According to r2SCAN+rVV10, pyrochlore Cd2Sb2O7 has an atomic volume of 12.3 Å³/atom. At the r²SCAN level, PrNiP (P6_3/mmc, no. 194) shows an atomic volume of 18.6 Å³/atom. At the r²SCAN level, ZrNbGe (Pnma, no. 62) shows an atomic volume of 18.6 Å³/atom. According to r2SCAN+rVV10, B19 TiAu (Pmma, no. 51) has an atomic volume of 16.6 Å³/atom. Experiment gives TiAu (Pm-3m) a volume of 17.23 Å³/atom (diffraction). According to r²SCAN, ThScGe4 (Amm2, no. 38) has an atomic volume of 21.0 Å³/atom. At the r²SCAN level, SC16 CuCl shows an atomic volume of 17.3 Å³/atom. In the lab, CuCl (P63mc) shows a volume of 21.25 Å³/atom (diffraction). According to r²SCAN, Sc3RuOs2P3 (Amm2, no. 38) has an atomic volume of 14.9 Å³/atom. According to HSE06+D3, BeAl2As2I2 (P-42_1m, no. 113) has an atomic volume of 25.4 Å³/atom. According to r²SCAN, RhIn2 (Fddd, no. 70) has an atomic volume of 19.8 Å³/atom. At the vdW-DF-cx level, Al2SnSe4 (C2) shows an atomic volume of 26.2 Å³/atom. At the r²SCAN level, Pa2NiIn4Te2 (I4/mmm) shows an atomic volume of 25.4 Å³/atom. At the r2SCAN+rVV10 level, CdI2 (P2_1/c, no. 14) shows an atomic volume of 41.0 Å³/atom. In experiments on CdI2 (P3m1), the volume is 35.45 Å³/atom (diffraction).